{"formula": "Ga2Te5", "sg": "I4/m, #87", "case": "+1.2% equibiaxial strain in (001)", "xc": "DD-PBE0", "calculated bandgap energy [eV]": 1.43, "experiment": "Ga2Te5 (I4/m): smallest direct gap = 1.36 eV (film, optical absorption corrected for scattering)"}
{"formula": "ReNi2", "sg": "Cmcm, #63", "xc": "HISS", "volume per atom [Å3/atom]": 11.5}
{"formula": "TlScCl2F4", "sg": "C2/m, #12", "xc": "PET-MAD-S 1.6 (machine-learned potential)", "lowest zone-centre optic mode frequency (negative when imaginary) [1/cm]": 64.01}
{"formula": "Fr2AsOF5", "sg": "I4mm, #107", "xc": "DFT (r2SCAN)", "effective mass of electrons [m_0]": 0.66}
{"formula": "Si2CGe", "sg": "Pmm2, #25", "xc": "DFT (LDA)", "average DOS within approximately ±0.2 eV of the Fermi level [states/eV per atom]": 0.200, "⟨v_F⟩ [10⁵ m/s]": 5.863}
{"formula": "Ra2MgF6", "sg": "I4/mmm", "xc": "OFR2", "volume per atom [Å3/atom]": 15.3}
{"formula": "V9Ti2Re", "sg": "Cmmm", "xc": "DFT (PBEsol)", "density [g/cm^3]": 7.554, "mean nearest-neighbour distance [Å]": 2.552, "a-axis length [Å]": 4.212, "cell length b [Å]": 12.89, "length of lattice vector c [Å]": 5.993, "avg. distance from Re to its 8 NNs [Å]": 2.601}
{"formula": "CsK2TlCl4", "sg": "P2/m, #10", "case": "+0.8% equibiaxial strain in (001)", "xc": "OFR2", "energy difference ΔE with respect to the unstrained lattice [meV per atom]": 0.278, "average of the two in-plane principal stresses (tension taken as positive) [GPa]": 0.167}
{"formula": "AgCuGa2O4", "sg": "P-6m2", "xc": "DFT (LDA)", "remark": "without LO-TO splitting", "highest optical phonon frequency at Γ [1/cm]": 760}
{"formula": "GePb2", "sg": "P3m1, #156", "xc": "DFT (PBEsol)", "average DOS within approximately ±0.4 eV of the Fermi level [states/eV per atom]": 0.304, "G_VRH [GPa]": 11.63, "VRH-averaged elastic modulus E [GPa]": 31.52, "elastic stiffness constant C11 [GPa]": 50.45, "elastic stiffness constant C12 [GPa]": 28.44, "elastic stiffness constant C13 [GPa]": 27.02}
{"formula": "CsRb3Te2", "sg": "P-4m2", "xc": "HSEsol", "lowest zone-centre optic mode frequency (negative when imaginary) [1/cm]": 43.80}
{"formula": "Ge2NiCl6", "sg": "P-3", "xc": "PBEsol+DMFT", "calculated bandgap energy [eV]": 3.96}
{"formula": "NiRh3Al8", "sg": "Pm-3m", "xc": "PET-OMat-S (machine-learned potential)", "K_0 [GPa]": 121}
{"formula": "In3BP4", "sg": "P-4m2, #115", "xc": "DFT (r2SCAN)", "transverse sound velocity v_t of the polycrystalline aggregate [km s⁻¹]": 2.938, "θ_D from the mean sound velocity [K]": 349.7}
{"formula": "rhombohedral BN", "case": "P = 1.5 GPa", "xc": "GFN1-xTB (tight binding)", "volume per atom [Å3/atom]": 8.5, "experiment": "BN (F-43m) at ambient pressure: volume = 5.91 Å³/atom (diffraction)"}
{"formula": "RbLi2OCl", "sg": "P4/mmm, #123", "xc": "DFT (r2SCAN)", "threshold energy for strong absorption (10 per micrometer) [eV]": 4.346, "reflectance at 589 nm [%]": 7.324, "refractive index at a wavelength of 589 nm": 1.742, "k (589 nm)": 0.000, "refractive index at a wavelength of 193 nm": 1.900, "k (193 nm)": 0.434}
{"formula": "ZrAuSn2", "sg": "P4/mmm, #123", "case": "in the ZrAuGe2 lattice", "xc": "hybrid DFT (HSE06)", "calculated bandgap energy [eV]": 0.00}
{"formula": "LaSi5", "sg": "Immm, #71", "xc": "DFT (r2SCAN)", "average DOS within approximately ±0.4 eV of the Fermi level [states/eV per atom]": 0.423, "highest zone-center phonon frequency of the computed cell [1/cm]": 405.0}
{"formula": "CsKZrF6", "sg": "P312, #149", "xc": "optB88-vdW", "calculated bandgap energy [eV]": 6.79}
{"formula": "scheelite LuNbO4", "xc": "MACE-MPA-0 (machine-learned potential)", "remark": "doubtful: the cell is unstable against strain in DFT", "elastic stiffness constant C11 [GPa]": 271.7, "elastic stiffness constant C12 [GPa]": 123.7, "elastic stiffness constant C13 [GPa]": 72.14, "elastic stiffness constant C33 [GPa]": 209.1, "elastic stiffness constant C44 [GPa]": 35.02}
{"formula": "AgAlSnTe4", "sg": "I-4, #82", "xc": "DFT (PBEsol)", "directionally averaged hole effective mass (harmonic mean) [m_0]": 0.179, "G_VRH [GPa]": 15.02, "VRH-averaged elastic modulus E [GPa]": 38.30, "elastic stiffness constant C11 [GPa]": 40.09, "elastic stiffness constant C12 [GPa]": 18.44}
{"formula": "KAuF6", "sg": "R-3, #148", "xc": "vdW-DF-C09", "lowest zone-centre optic mode frequency (negative when imaginary) [1/cm]": 102.8}
{"formula": "Rb2K2CdP2", "sg": "R-3m, #166", "xc": "DFT (PBEsol)", "θ_D from the mean sound velocity [K]": 170.0}
{"formula": "PbHgSSe", "sg": "P3m1, #156", "xc": "DFT (LDA)", "volume per atom [Å3/atom]": 26.8}